At the OFR2 level, Ba4SnSiO8 in Pm, #6 shows an atomic volume of 18.0 Å³ per atom. At the r2SCAN level, Y2AsO2 in I4/mmm, #139 (remark: without LO-TO splitting) shows a top zone-centre optical mode of 570 1/cm. At the r2SCAN level, delafossite silver aluminate in R-3m, #166 (-1.5% [1-100] uniaxial strain) shows a ΔE vs. the undeformed cell of 2.441 meV/atom and an applied uniaxial stress (σ > 0 for tension) of -4.544 GPa. At the LDA level, ZrTi3Se8 in R-3m, #166 shows an electronic density of states near the Fermi level (within about 0.4 eV) of 0.307 states/eV per atom. According to r2SCAN, VTaSi in P4/nmm, #129 has a mass density of 9.312 g cm⁻³, a mean distance to the closest neighbouring atom of 2.493 Å, a unit cell dimension a of 3.680 Å, a c-axis lattice parameter of 6.848 Å and a mean distance d_avg of the 5 nearest atoms from the V site of 2.601 Å. At the LDA level, L21 ScCu2In shows an atomic volume of 15.1 Å³ per atom. Experiment gives ScCu2In (Fm-3m) a volume of 16.09 Å³/atom (diffraction). At the r²SCAN-L level, Rb2Cu2HfS4 in C222 (+1.5% uniaxial strain along [001]) shows an atomic volume of 24.3 Å³ per atom. At the AM05 level, CaBiO2I in I4mm, #107 shows an atomic volume of 21.3 Å³ per atom. At the MS1 level, V2CSn MAX phase (remark: doubtful: it includes the strain energy of another functional's geometry) shows an E_f of -0.36 eV per atom. According to HSE06, Ru4Al3In9 in P1 has a theoretical band-gap energy of 0.22 eV. At the HSE06 level, tantalum pentoxide (Ta2O5) in Pmmn, #59 (biaxially strained by -1% in the (001) plane) shows a theoretical band-gap energy of 3.97 eV. Measurements on unstrained Ta2O5 (phase not stated) find a band gap of 4.2 eV (300 K). At the PET-MAD-S 1.6+D3(BJ) (machine-learned potential) level, Li2AgBiBr6 in R3 shows a shear modulus (VRH average) of 9.03 GPa, a Young's modulus E in the Hill approximation of 24.30 GPa, a C11 of 39.84 GPa, a C12 of 21.06 GPa, a C13 of 19.16 GPa and a C33 of 38.75 GPa.